{"compound": "MgAgSe2O6", "space_group": "C2/m, #12", "method": "SevenNet-l3i5 (machine-learned potential)", "remark": "without LO-TO splitting", "top zone-centre optical mode [1/cm]": 848}
{"compound": "A15 Ta3Au", "system": "biaxial ε_∥ = +0.5%, (001) plane", "method": "hybrid DFT (HSE06)", "remark": "without LO-TO splitting", "top zone-centre optical mode [1/cm]": 250}
{"compound": "A15 Cr3Pt", "space_group": "Pm-3n", "system": "at 1.5 GPa", "method": "PET-MAD-S 1.6 (machine-learned potential)", "remark": "without LO-TO splitting", "top zone-centre optical mode [1/cm]": 235}
{"compound": "SrMg2Sb2O8", "space_group": "R-3, #148", "system": "in the SrMg2P2O8 lattice", "method": "DFT (r2SCAN)", "remark": "without LO-TO splitting", "top zone-centre optical mode [1/cm]": 868}
{"compound": "CaGe3S4", "space_group": "Pm, #6", "system": "biaxial ε_∥ = +1.2%, (010) plane", "method": "r²SCAN+rVV10", "remark": "doubtful: this method may have relaxed the cell to another structure than the given one; without LO-TO splitting", "top zone-centre optical mode [1/cm]": 343}
{"compound": "RbSnH2", "space_group": "C2", "method": "hybrid DFT (HSE06)", "remark": "without LO-TO splitting", "top zone-centre optical mode [1/cm]": 1584}
{"compound": "In3GaP2Sb2", "space_group": "R3m", "method": "hybrid DFT (HSE06)", "remark": "without LO-TO splitting", "top zone-centre optical mode [1/cm]": 346}
{"compound": "TiCr3", "space_group": "Immm, #71", "method": "hybrid DFT (HSE06)", "remark": "without LO-TO splitting", "top zone-centre optical mode [1/cm]": 365}
{"compound": "Na2HfSO6", "space_group": "R-3", "method": "MACE-MPA-0 (machine-learned potential)", "remark": "without LO-TO splitting", "top zone-centre optical mode [1/cm]": 792}
{"compound": "Na3Sc2AlSb3H3", "space_group": "R3, #146", "method": "DFT-PBEsol", "remark": "without LO-TO splitting", "top zone-centre optical mode [1/cm]": 1514}
{"compound": "HfTiSn2C4", "space_group": "P3m1, #156", "system": "biaxial ε_∥ = -1%, (11-20) plane", "method": "DFT-PBEsol", "remark": "without LO-TO splitting", "top zone-centre optical mode [1/cm]": 738}
{"compound": "MgGa2Se4", "space_group": "P-42m", "method": "DFT (r2SCAN)", "remark": "without LO-TO splitting", "top zone-centre optical mode [1/cm]": 298}
{"compound": "BaAlGaSn2", "space_group": "I-4m2, #119", "method": "DFT-PBEsol", "remark": "without LO-TO splitting", "top zone-centre optical mode [1/cm]": 219}
{"compound": "KBaLaWO6", "space_group": "F-43m, #216", "method": "DFT-PBEsol", "remark": "without LO-TO splitting", "top zone-centre optical mode [1/cm]": 854}
{"compound": "Pb2Ge2SeSTe2", "space_group": "Pm, #6", "method": "PET-MAD-S 1.6 (machine-learned potential)", "remark": "doubtful: the cells may differ in a second way, such as a distortion that only some of them made, so their differences needn't come from the stated change; without LO-TO splitting", "top zone-centre optical mode [1/cm]": 241}
{"compound": "wurtzite HgS", "method": "rev-vdW-DF2", "remark": "without LO-TO splitting", "top zone-centre optical mode [1/cm]": 273, "experimental value": "HgS (cinnabar, P3121): highest zone-centre phonon = 347.6 cm⁻¹ (powder, Raman spectroscopy)"}
{"compound": "Cs2MgPbSe4", "space_group": "I-42m, #121", "system": "in the Cs2MgPbTe4 lattice", "method": "DFT-PBEsol", "remark": "without LO-TO splitting", "top zone-centre optical mode [1/cm]": 236}
{"compound": "NbIn3", "space_group": "I4/mmm", "method": "BEEF-vdW", "remark": "without LO-TO splitting", "top zone-centre optical mode [1/cm]": 169}
{"compound": "BaMg2SeS2", "space_group": "Immm, #71", "method": "PET-OMat-S+D3(BJ) (machine-learned potential)", "remark": "without LO-TO splitting", "top zone-centre optical mode [1/cm]": 315}
{"compound": "SrGaN", "space_group": "P4/nmm, #129", "system": "under uniaxial strain of -1% in the [100] direction", "method": "hybrid DFT (HSE06)", "remark": "without LO-TO splitting", "top zone-centre optical mode [1/cm]": 719}
{"compound": "Ca4Pt", "space_group": "P2/m, #10", "method": "DFT (r2SCAN)", "remark": "without LO-TO splitting", "top zone-centre optical mode [1/cm]": 212}
{"compound": "LaLuScAg3", "space_group": "I4/mmm, #139", "method": "MACE-MPA-0 (machine-learned potential)", "remark": "without LO-TO splitting", "top zone-centre optical mode [1/cm]": 162}
{"compound": "ordered MgS0.4Se0.6", "space_group": "Imm2, #44", "method": "DFT-PBEsol", "remark": "without LO-TO splitting", "top zone-centre optical mode [1/cm]": 361}
{"compound": "w-BN", "space_group": "P63mc", "system": "+2.25% shear strain between [1-100] and [11-20]", "method": "DFT (r2SCAN)", "remark": "without LO-TO splitting", "top zone-centre optical mode [1/cm]": 1146, "experimental value": "unstrained BN (hexagonal layered (h-BN), P63/mmc): highest zone-centre phonon = 1365 cm⁻¹ (powder, Raman spectroscopy)"}